Computed values

* AlB2-type HfB2 (P6/mmm): r2SCAN, from the optical spectrum intraband plasma frequency 4.82 eV
* CsZnP (P-6m2): r2SCAN+rVV10 average volume per atom 27.7 Å³/atom
* MoW3Se4S4 (P-6m2): r2SCAN+D4 volumetric mass density 7.76 g/cm³, formation energy ΔEcp relative to the most competing phases 14 meV/atom
* NiSr3C6 (P63/m): r2SCAN meta-GGA volumetric mass density 3.32 g/cm³, formation energy ΔEcp relative to the most competing phases -12 meV/atom, cohesive energy of the solid 5.74 eV/atom
* WNb2K2O9 (P3m1): HSE06 hybrid DFT theoretical Eg (direct) 3.72 eV, theoretical E_gap with SO coupling 3.44 eV
* MoNbNaO6 (Cm): r2SCAN meta-GGA (remark: without LO-TO splitting) ω_max(Γ) 959 cm-1
* Mg2Zn3Se5 (R3m), start: r²SCAN: G0W0 from r2SCAN G0W0-corrected r2SCAN minimum direct band gap 3.03 eV, minimum direct gap minus fundamental gap from G0W0 on top of r2SCAN 0.00 eV
* Sn2SO4F2 (P2): r2SCAN+rVV10 volumetric mass density 4.53 g/cm³, cohesive energy of the solid 4.33 eV/atom
* CsAgCdSe2 (Cmme): r2SCAN meta-GGA optical dielectric constant calculated with r2SCAN 5.12
* NaSH (R3m): r2SCAN+rVV10 m*_DOS,e 0.58 m₀, m*e along the lightest axis 0.47 m₀, electron effective mass in the heaviest direction 0.85 m₀, energy separation to the next conduction band at the CBM 4.21 eV, hole density-of-states effective mass 5.16 m₀, smallest principal effective mass of holes 1.11 m₀
* HBO2 (P21): r2SCAN meta-GGA volumetric mass density 2.64 g/cm³, formation energy ΔEcp relative to the most competing phases 50 meV/atom, cohesive energy of the solid 5.51 eV/atom; vs expt.: HBO2 (metaborite, cubic, P-43n): density = 2.47 g/cm³
* NaLi3S2O8 (P-3): r2SCAN meta-GGA net spin moment 0.00 Bohr magnetons per atom
* Tl2IBr (Fm-3m): HSE06+D3 average volume per atom 33.0 Å³/atom
* Zn2Rb2AsP (P-6m2): r2SCAN meta-GGA volumetric mass density 4.14 g/cm³, formation energy ΔEcp relative to the most competing phases 7 meV/atom, cohesive energy of the solid 2.34 eV/atom
* Bi4SnCd3Na2 (Cm), no spin: r2SCAN meta-GGA ΔEf -0.16 eV/atom
* ReAlGe (P4/nmm): r2SCAN+rVV10 net spin moment 0.00 Bohr magnetons per atom
* Li8BaZn (R-3m): r2SCAN meta-GGA average volume per atom 24.3 Å³/atom
* Bi4Th3 (I-43d): r2SCAN meta-GGA net spin moment 0.00 Bohr magnetons per atom
* CaPd5 (P6/mmm): r2SCAN+rVV10 ΔEf -0.35 eV/atom
* Pd3S8 (R-3): r2SCAN, for the best-conducting or the mean polarisation (remark: above a zero of ε1 at 2.25 eV that is too damped to count) lowest plasmon energy for the most conductive or the average polarisation 21.16 eV
* AlH3 (Pm-3m): r2SCAN meta-GGA average volume per atom 9.7 Å³/atom; vs expt.: AlH3 (Pnnm): volume = 9.52 Å³/atom (293 K, diffraction)
* BaPtP (P-6m2): r2SCAN meta-GGA average volume per atom 24.2 Å³/atom
* Pt2CoCr (P4/mmm): GGA-PBE maximum local moment m_max 2.68 μ_B, Js 0.24 T, absolute value of the spin polarization at EF 91 %
* Nb7Sc (Im-3m): r2SCAN meta-GGA volumetric mass density 7.81 g/cm³, formation energy ΔEcp relative to the most competing phases 97 meV/atom, cohesive energy of the solid 6.03 eV/atom, electronic density of states at the Fermi level N(EF) 1.36 per eV per atom